Computed values

Within CHGNet 0.3.0 (machine-learned potential), CuCo2S4 (Fd-3m) (at 10 GPa) (remark: without LO-TO splitting) is found to have a highest Γ-point phonon frequency of 360 1/cm.
Within MACE-MPA-0 (machine-learned potential), CdSnO3 (Cm) (remark: without LO-TO splitting) is found to have a highest Γ-point phonon frequency of 614 1/cm.
trigonal ordered Mg₀.₂₅Zn₀.₇₅O (No. 156) ((0001) plane strained biaxially by +2.4%, remaining dimensions unchanged) was studied in PBE (remark: without LO-TO splitting), where its highest Γ-point phonon frequency equals 540 1/cm.
CsCu2Cl3 (Cmcm) was studied in PBEsol (remark: without LO-TO splitting), where its highest Γ-point phonon frequency equals 292 1/cm.
hexagonal close-packed iridium (under biaxial strain of -1% in the (0001) plane) was studied in PET-MAD-S 1.6 (machine-learned potential) (remark: without LO-TO splitting), where its highest Γ-point phonon frequency equals 204 1/cm.
rhombohedral AlCdInO₄ (No. 160) (pressure: 7.5 GPa) was studied in PBEsol (remark: without LO-TO splitting), where its highest Γ-point phonon frequency equals 710 1/cm.
Within PBE, orthorhombic ordered Mg₀.₇₅Hg₀.₂₅O (No. 65) (under biaxial strain of -1.5% in the (100) plane) (remark: without LO-TO splitting) is found to have a highest Γ-point phonon frequency of 563 1/cm.
orthorhombic WNbO₄ (No. 65) was studied in PBEsol (remark: without LO-TO splitting), where its highest Γ-point phonon frequency equals 711 1/cm.
Within SevenNet-l3i5 (machine-learned potential), Zr2MoN3 (Immm) (remark: without LO-TO splitting) is found to have a highest Γ-point phonon frequency of 501 1/cm.
Within PET-OMat-S (machine-learned potential), theta-CuGa2 (P4/mmm) (+3% biaxial strain in the (001) plane) (remark: without LO-TO splitting) is found to have a highest Γ-point phonon frequency of 222 1/cm.
zinc-blende CuCl (F-43m) (+1.5% biaxial strain in the (110) plane) was studied in GFN1-xTB (tight binding) (remark: without LO-TO splitting), where its highest Γ-point phonon frequency equals 216 1/cm. Measurements on unstrained CuCl (F-43m) find a highest zone-centre phonon of 173 cm⁻¹ (single crystal, 80 K, Raman).
cubic Zn₃O₄ (No. 227) was studied in PET-MAD-S 1.6 (machine-learned potential) (remark: without LO-TO splitting), where its highest Γ-point phonon frequency equals 610 1/cm.